DFT results

Experiment gives TiS2 (C2/m) a volume of 39.12 Å³/atom (diffraction). According to GFN1-xTB (tight binding), TiS₂ [I4₁/amd, #141] (remark: doubtful: it relaxed to a cell whose proportions differ from the given one's by over 8%) has a cell volume per atom of 19.9 Å^3/atom. At the DFT (r2SCAN) level, MgLaIrGe2 [I-4m2] shows a density of states N(E) averaged over approximately EF ± 0.2 eV of 0.429 states/eV per atom, a ħω_p (directional average) of 3.319 eV, a basal-plane Drude plasma energy ħω_p of 3.310 eV, a bare c-axis plasma frequency ωp,c of 3.337 eV, a direction-averaged ρλ of 21.98 10⁻¹⁶ Ω m² and a ρλ perpendicular to the c-axis of 22.38 10⁻¹⁶ Ω m².